Simulation summary

HfNb₂Te₆ (space group P3̄1m, No. 162)
functional: HISS
density of electronic states g(E) within roughly 0.4 eV on either side of the Fermi level: 0.460 states/eV per atom

ordered MgSiP₀.₅Sb₁.₅ (space group C2, No. 5)
functional: HSE06
heat of formation: -0.2 eV per atom

Ta₂Nb₂AsN₃ (space group Pmm2, No. 25)
functional: HSE06
heat of formation: -0.9 eV per atom

CaAs₂N₄ (space group Cc, No. 9)
functional: r2SCAN
mean atomic volume: 14 Å³ per atom

ordered BeCd₀.₅Zn₁.₅Te₃ (space group P3m1, No. 156), strained +3% in shear between [11̄00] and [112̄0]
functional: PBEsol
energy difference ΔE with respect to the unstrained lattice: 1.990 meV atom⁻¹
shear component of the stress tensor: 0.789 GPa

TiPtNiZn (space group I4̄m2, No. 119)
functional: PBEsol
heat of formation: -0.7 eV per atom

ordered In₀.₂Al₀.₈P₀.₆As₀.₄ (space group R3m, No. 160), under 4.5 GPa
functional: r2SCAN
remark: without LO-TO splitting
ω_max(Γ): 490 cm^-1

YHgNS (space group R-3m)
functional: B3LYP
calculated band gap: 1.1 eV

CaO2 (space group Cmcm)
functional: r2SCAN
total energy with respect to the Immm structure: 48.88 meV atom⁻¹

CsCuC₂ (space group P4₂/mmc, No. 131), uniaxial [110] strain of -0.75%
functional: r2SCAN
cell length a: 4.906 Å
length of lattice vector c: 9.302 Å
mass per unit volume: 3.271 g/cc
mean NN distance: 1.939 Å
smallest first-neighbour distance of cesium: 3.431 Å
maximum first-shell Cs–neighbour separation r_max: 3.443 Å
experiment: unstrained CsCuC2 (P42/mmc): a = 4.941 Å (X-ray powder diffraction)

HfPt₆Si₄ (space group P6̄m2, No. 187)
functional: mBEEF
mean atomic volume: 15 Å³ per atom

Be₂Zn₃S₄Se (space group I4̄m2, No. 119)
functional: r2SCAN
effective mass of electrons: 0.47 m₀

Ca₂NiPdIn₄ (space group Amm2, No. 38)
functional: PBEsol
mean atomic volume: 21 Å³ per atom

CV₂ (space group P3̄m1, No. 164), uniaxial [112̄0] strain of +1.2%
functional: LDA
mean atomic volume: 10 Å³ per atom
experiment: unstrained CV2 (Pbcn): volume = 10.99 Å³/atom (diffraction)

V₆Mn₄CoPd (space group I4/mmm, No. 139)
functional: PBEsol
density of electronic states g(E) within roughly 0.4 eV on either side of the Fermi level: 0.898 states/eV per atom
spin polarization near the Fermi level: 4.00 %
Hill shear modulus: 88.91 GPa
modulus of elasticity (Hill average): 237.4 GPa
ω_max(Γ) of the simulation cell: 340.6 cm^-1
max. atomic spin moment ms: 0.938 Bohr magnetons

CuAg3 (space group P-6m2)
functional: PBEsol
bulk elastic modulus: 125 GPa

Mg3CdSe4 (space group R-3m)
functional: PBEsol
remark: without LO-TO splitting
ω_max(Γ): 318 cm^-1

Pb₂HgS₃ (space group C2/m, No. 12)
functional: HSE06
calculated band gap: 1.2 eV

Cs2ScLuS4 (space group P-3m1)
functional: PBEsol
static k value: 14

AlSbSiS (space group P3m1, No. 156)
functional: PET-MAD-S 1.6+D3(BJ) (machine-learned potential)
C44: 12.19 GPa
Voigt-Reuss-Hill Poisson ratio ν_VRH: 0.229

LaRu (space group Pm3̄m, No. 221)
functional: r2SCAN+SOC
mean atomic volume: 22 Å³ per atom

PbCdSn₂Te₂Se₂ (space group Pmmm, No. 47)
functional: LDA
mean atomic volume: 28 Å³ per atom

AlB₃P₄ (space group Cm, No. 8), biaxially strained by -0.8% in the (010) plane
functional: PBEsol on HSE06 bands+SOC
one-third of the trace of the electron mobility tensor at room temperature: 480.8 cm²/(V s)
mean electron mobility in the plane of strain at room temperature: 485.4 cm²/(V s)
electron mobility μe normal to the strain plane at room temperature: 471.6 cm²/(V s)

Sc₂GeTe (space group R3m, No. 160)
functional: HSE06
minimum optical phonon frequency ω_min at the Γ point (imaginary modes negative): 110.4 cm^-1